Computed values

Within DFT (r2SCAN), CeY2Pt3 (Cmcm, No. 63) is found to have a formation energy per atom of -1.3 eV per atom. Within r2SCAN+U+rVV10, Fe2(OH)2F4·3H2O (C2, No. 5) is found to have a formation energy per atom of -1.6 eV per atom. post-perovskite Mn2O3 was studied in r2SCAN+U, where its maximum on-site magnetic moment equals 4.12 μ_B, its net magnetization equals 0.00 T and its ferromagnetic stabilization energy relative to the lowest competing magnetic order equals -15 meV per magnetic atom. Experimentally, Mn2O3 (Pbca) has an ordered moment of 3.3 μB (for Mn, 2 K, neutron powder diffraction). BaMgHgSb2 (P3m1, No. 156) was studied in DFT (PBE), where its mass density equals 6.08 g/cm^3, its E_compound − E_competing phases equals 11 meV/atom, its cohesive energy of the solid equals 2.40 eV per atom and its DOS at EF equals 0.04 per eV per atom. U3Cu4Ge4 (Immm, No. 71) was studied in DFT (r2SCAN), where its mass density equals 10.51 g/cm^3, its E_compound − E_competing phases equals -31 meV/atom, its cohesive energy of the solid equals 4.68 eV per atom and its DOS at EF equals 0.45 per eV per atom. Within DFT (r2SCAN), ThNi2 (P6/mmm) (no spin) is found to have a mass density of 10.67 g/cm^3, a cohesive energy of the solid of 5.45 eV per atom and a DOS at EF of 1.082 per eV per atom. Fe2Ga9 (I4/mmm, No. 139) (transition: Néel) was studied in PBE force theorem, Monte Carlo, where its Néel temperature T_N from force-theorem exchange parameters equals 237 K. K2O (P4/n, No. 85) (non-spin-polarized) was studied in DFT (r2SCAN), where its formation energy per atom equals -1.1 eV per atom. In the lab, K2O (Fm-3m) shows a formation enthalpy of -361.5 kJ/mol (298 K). Within hybrid DFT (HSE06), Li4TiO4 (P4/nmm, No. 129) is found to have a calculated E_gap of 4.7 eV. Within r2SCAN+rVV10, CsRb2K2Br5 (C2/m, No. 12) is found to have a mass density of 2.96 g/cm^3, an E_compound − E_competing phases of 68 meV/atom and a cohesive energy of the solid of 3.10 eV per atom. Within DFT (r2SCAN), rhombohedral CrCl3 (R-3, No. 148) is found to have a mean atomic volume of 24 Å^3/atom. Experiment gives CrCl3 (P3212) a volume of 22.60 Å³/atom (diffraction). Within DFT (r2SCAN), BaLaTiMoO6 (C2/m, No. 12) is found to have a calculated direct gap Eg^dir of 0.49 eV. Within r2SCAN+U, CaLa8Mn7O24 (P-1) is found to have a formation energy per atom of -3.1 eV per atom. RbAuI2Br (C2/m) (no spin) was studied in r2SCAN+rVV10, where its mean atomic volume equals 37 Å^3/atom. TlSrBr3 (Cmcm, No. 63) was studied in r2SCAN+rVV10, where its mass density equals 5.10 g/cm^3, its E_compound − E_competing phases equals 31 meV/atom and its cohesive energy of the solid equals 3.57 eV per atom. RbPt2S3 (R-3m, No. 166) was studied in DFT (r2SCAN), where its mean atomic volume equals 24 Å^3/atom. NiMnF6 (Fm-3m, No. 225) was studied in r2SCAN+U, where its calculated direct gap Eg^dir equals 2.87 eV. Within DFT (r2SCAN), AgCdF4 (I4/mcm) is found to have a maximum on-site magnetic moment of 0.58 μ_B, a net magnetization of 0.00 T and a ferromagnetic stabilization energy relative to the lowest competing magnetic order of -4 meV per magnetic atom. Within DFT (PBE), CeB2C2 (Pbam, No. 55) is found to have a formation energy per atom of -0.4 eV per atom. Within DFT (PBE), Co7PN (F-43m, No. 216) is found to have a calculated E_gap of 0.0 eV. Within hybrid DFT (HSE06), AuGaBr4 (C2221, No. 20) is found to have a calculated direct gap Eg^dir of 4.22 eV. Within hybrid DFT (HSE06), Ba2CaWO6 (I4/m) is found to have a calculated E_gap of 4.4 eV. When Ba2CaWO6 (I4/m) is measured, the optical gap is 3.6 eV (at room temperature, from the onset of optical absorption). Within r2SCANh, CuMnO(PO4) (C2/c, No. 15) is found to have a maximum on-site magnetic moment of 3.35 μ_B, a net magnetization of 0.40 T and a ferromagnetic stabilization energy relative to the lowest competing magnetic order of -15 meV per magnetic atom. Within DFT (r2SCAN), CaY2ZrO6 (Ibca, No. 73) is found to have a mean atomic volume of 14 Å^3/atom.